Simulation summary

Calculations on hexagonal Au3Sn in P-6m2, No. 187 (pressure: 10 GPa) with LAK yield a density of states within about 0.2 eV of the Fermi energy of 0.284 states/eV per atom and a Fermi-surface average of vF of 12.11 10⁵ m/s.
Calculations on orthorhombic RuCo3PdSi10 in Imm2, No. 44 with MACE-MPA-0 (machine-learned potential) (remark: without LO-TO splitting) yield a highest phonon wavenumber at q = 0 (without LO–TO splitting) of 374 cm^-1.
With LAK, we obtain for trigonal ZrNbN2 in P-3m1, No. 164 (remark: doubtful: it includes the strain energy of another functional's geometry) an energy relative to the P3m1 ordering of 12.67 meV per atom.
Calculations on tetragonal SnCdS2 in P4mm, No. 99 with vdW-DF-cx yield an E_f of -0.41 eV atom⁻¹.
With PBE0@PBE, we obtain for HfSi3O8 in P2/m (on the lattice of GeSi3O8) a calculated minimum direct energy gap of 4.346 eV.
With GGA-PBEsol, we obtain for an isolated sheet of CdSe an electron affinity (EA) of 4.68 eV.
With rigid-ion Morse (force field), we obtain for rhombohedral MgZnSn2O6 in R3, No. 146 (+3.6% isotropic strain within the (0001) plane) a volume of 11.9 A^3/atom.
With GFN1-xTB (tight binding), we obtain for rhombohedral InGa2AlAs4 in R3m, No. 160 a volume of 23.7 A^3/atom.
Calculations on tetragonal Al3As2Sb in I-4m2, No. 119 (fixed Ga3As2Sb cell) with PET-OMAD-S (machine-learned potential) (remark: without LO-TO splitting) yield a highest phonon wavenumber at q = 0 (without LO–TO splitting) of 364 cm^-1.
Calculations on cubic TiNb3Li4 in Im-3m, No. 229 (under biaxial strain of -3% in the (111) plane, other dimensions fixed) with DFT-LDA yield a calculated band gap of 0.00 eV.
Calculations on monoclinic FeCo2NiB4 in Pm, No. 6 with GGA-PBEsol yield an E_f of -0.45 eV atom⁻¹.
With r²SCAN, we obtain for monoclinic Sn2HfGeN4 in Cm, No. 8 an effective mass of electrons of 0.49 mₑ.
With r²SCAN, we obtain for tetragonal RuFeAl2 in P4/mmm, No. 123 (pressure: 6 GPa) a density of states within about 0.2 eV of the Fermi energy of 0.754 states/eV per atom, a Fermi-surface average of vF of 3.732 10⁵ m/s, a spin polarization around the Fermi energy of -51.61 % and a maximum site-projected spin moment of 1.895 Bohr magnetons.
With GGA-PBEsol, we obtain for rhombohedral InGaO3 in R-3, No. 148 (pressure: 4 GPa) a volume of 11.0 A^3/atom. Experimentally, InGaO3 (P63/mmc) at ambient pressure has a volume of 11.42 Å³/atom (diffraction).
With GGA-PBE, we obtain for tetragonal TaO2Cl in P42/mmc, No. 131 (pressure: 4.5 GPa) a unit cell dimension a of 4.408 Å, a cell parameter along the c axis of 7.686 Å, a mass per unit volume of 5.525 g/cm³, a mean nearest-neighbor separation of 2.063 Å and an average Cl-site bond length (2 nearest neighbors) of 2.204 Å.
Calculations on orthorhombic FeCoPdNi in Pmmm, No. 47 with EAM (force field) yield a volume of 12.3 A^3/atom.
Calculations on monoclinic TiSn3S8 in Pm, No. 6 (under biaxial strain of +1.6% in the (001) plane, other dimensions fixed) with PBE+D3(BJ) yield a density of states within about 0.4 eV of the Fermi energy of 0.134 states/eV per atom, an E_strained − E_unstrained of 4.963 meV per atom and a mean in-plane stress (negative in compression) of 2.337 GPa.
Calculations on Ca2HfSnO6 in Fm-3m with GGA-PBE yield a volume of 13.6 A^3/atom.
Calculations on orthorhombic Ir7Pt in Cmmm, No. 65 (under biaxial strain of +2.4% in the (010) plane, other dimensions fixed) with GFN1-xTB (tight binding) yield an E_strained − E_unstrained of 25.81 meV per atom and a mean in-plane stress (negative in compression) of 9.203 GPa.
Calculations on trigonal CdZn3S4 in P3m1, No. 156 ([0001]–[11-20] shear strain: +6.75%) with Stillinger-Weber (force field) yield an E_strained − E_unstrained of 8.266 meV per atom and a τ of 1.960 GPa.
Calculations on orthorhombic Co2RuO4 in Imma, No. 74 with GGA-PBE yield a density of states within about 0.4 eV of the Fermi energy of 0.551 states/eV per atom, a spin polarization around the Fermi energy of -13.39 % and a maximum site-projected spin moment of 2.149 Bohr magnetons.
With rev-vdW-DF2, we obtain for orthorhombic TlBiMo2O6 in Pmm2, No. 25 (+3% isotropic strain within the (100) plane) (remark: doubtful) an E_strained − E_unstrained of 21.61 meV per atom.
Calculations on trigonal InAlN2 in P3m1, No. 156 (+0.5% isotropic strain within the (0001) plane) with RPBE+D3 yield a hole conductivity effective mass (directional harmonic mean) of 0.441 mₑ.
Calculations on cubic SnSiO4 in F-43m, No. 216 with GW (G₀W₀@PBE) yield a calculated minimum direct energy gap of 5.893 eV.